Calculated properties

Formula & Symmetry & System & Theory & Remark & Result & experiment \\
\hline
HfSnZnN & Cmcm & - & r2SCAN+rVV10 & - & density of electronic states g(E) within roughly 0.2 eV on either side of the Fermi level 0.254 states/eV per atom & - \\
Ti6C3N2 & C2/m & -1% biaxial strain in the (010) plane & GFN1-xTB (tight binding) & - & strain energy 2.159 meV/atom; average in-plane normal stress (+ tensile, − compressive) -3.917 GPa & - \\
monoclinic Ba₂BiTaO₆ & - & - & DFT (PBEsol) & - & V/N 15.5 Å³/atom & - \\
ScTlS₂O₈ & P-3m1 & - & BLYP & doubtful & hole effective mass m_h* harmonically averaged over directions 2.463 m0 & - \\
C₇H₈S & P2₁ & - & HSE06+D3(BJ) & - & m_e* 1.28 m0 & - \\
Sc₂FeCo₃ & R-3m & -0.8% equibiaxial strain in (0001) & r2SCAN meta-GGA & doubtful & V/N 13.8 Å³/atom & - \\
LiZn₂AlO₄ & I-42m & - & r2SCAN meta-GGA & - & V/N 10.9 Å³/atom & - \\
AuInSe₂ & R-3m & - & WC & - & density of electronic states g(E) within roughly 0.2 eV on either side of the Fermi level 0.122 states/eV per atom & - \\
CsTcF₆ & R-3m & -3% equibiaxial strain in (0001) & DFT (PBEsol) & doubtful: the average over energy may be far from the value at the Fermi level itself, and can even change the other way & density of electronic states g(E) within roughly 0.2 eV on either side of the Fermi level 1.854 states/eV per atom & - \\
SrTaNO₂ & Pmc2₁ & +2% [010] uniaxial strain & PET-MAD-S 1.6 (machine-learned potential) & - & strain energy 2.541 meV/atom; uniaxial stress (tension positive) 3.008 GPa & - \\
NaFeP & P4/nmm & at 1.5 GPa & r2SCAN meta-GGA & - & lattice parameter a 3.754 angstrom; c-axis lattice parameter 6.538 angstrom; ρ_calc 3.959 g/cm^3; average nearest-neighbor distance ⟨d_NN⟩ 2.431 angstrom & - \\
Li₂HgSnS₂Te₂ & C2 & shear strain of +5.4% between the [010] and [001] directions & LAK & - & theoretical band gap 1.57 eV & - \\
Sr₂MnBr₆ & R-3 & at the lattice parameters of Ca₂MnBr₆ & rev-vdW-DF2 & - & total magnetic moment per atom 0.56 μB per atom & - \\
Fe₈Co₄SiGe₃ & P-43m & - & DFT (PBEsol) & - & V/N 11.0 Å³/atom & - \\
Hg₄SnTe₄Se & Cm & - & DFT (PBEsol) & - & formation enthalpy -0.12 eV atom⁻¹ & - \\
Ba₃Ge₂Si₂ & Immm & - & rVV10 & - & theoretical band gap 0.00 eV & - \\
W₂Ru₅ & R-3m & - & r2SCAN meta-GGA & - & theoretical band gap 0.00 eV & - \\
InGa5Te3Se3 & Cm & +1% biaxial strain in the (001) plane & HSE06+D3(BJ) & - & theoretical band gap 1.69 eV & - \\
Ba2P2O7 & C2/m & - & r2SCAN meta-GGA & - & formation enthalpy -2.97 eV atom⁻¹ & - \\
Zr₅CrN₆ & C2/m & - & DFT (PBEsol) & not the ground state & longitudinal acoustic velocity (polycrystalline average) 7.996 km/s; shear sound speed (polycrystalline) 4.554 km/s; Θ_D (elastic) 671.2 K & - \\
HfCu₆Sb & P4/mmm & at the lattice parameters of HfNi₆Sb & N12 & - & density of electronic states g(E) within roughly 0.2 eV on either side of the Fermi level 0.390 states/eV per atom & - \\
Na2SiS3 & C2/m & - & HSE12s & - & theoretical band gap 3.42 eV & - \\
Hf4N3 & R-3m & +3% biaxial strain in the (0001) plane & DFT (PBEsol) & - & density of electronic states g(E) within roughly 0.2 eV on either side of the Fermi level 0.356 states/eV per atom; strain energy 32.54 meV/atom; average in-plane normal stress (+ tensile, − compressive) 12.62 GPa & - \\
GeIn₂Te₄ & R-3m & at the lattice parameters of GeBi₂Te₄ & r2SCAN+rVV10 & - & average nearest-neighbor distance ⟨d_NN⟩ 2.935 angstrom; mean In-site bond distance (CN = 6) 3.055 angstrom & - \\
ordered NbMo₂.₅W₂.₅ & P2/c & +1% equibiaxial strain in (001) & HISS & - & density of electronic states g(E) within roughly 0.4 eV on either side of the Fermi level 0.331 states/eV per atom; strain energy 5.842 meV/atom; average in-plane normal stress (+ tensile, − compressive) 5.760 GPa & - \\
Ge₃S₅Te & P3m1 & at the lattice parameters of Hf₃S₅Te & optB88-vdW & - & density of electronic states g(E) within roughly 0.2 eV on either side of the Fermi level 0.265 states/eV per atom & - \\
C20H20S2 & P-1 & - & DFT-LDA & - & m_e* 2.24 m0 & - \\
tungsten(VI) oxide (WO₃) & P6/mmm & - & MACE-MPA-0 (machine-learned potential) & - & V/N 10.9 Å³/atom & WO3 (P21/c): volume 13.22 Å³/atom (diffraction) \\
C₇H₅P & Pc & - & rVV10 & - & formation enthalpy 0.15 eV atom⁻¹ & - \\
CsRbCd₂SbP & P-3m1 & - & DFT (PBEsol) & - & C44 11.38 GPa; Voigt-Reuss-Hill Poisson ratio ν_VRH 0.253; longitudinal acoustic velocity (polycrystalline average) 3.120 km/s; shear sound speed (polycrystalline) 1.795 km/s; Θ_D (elastic) 182.4 K & - \\
ordered Al₃Te₃.₅Se₀.₅ & Pm & - & r2SCAN+D3(BJ) & - & V/N 26.5 Å³/atom & - \\
carbon dioxide (CO₂) & Pnma & at 2 GPa & HSE06+D3 & - & theoretical band gap 8.54 eV & - \\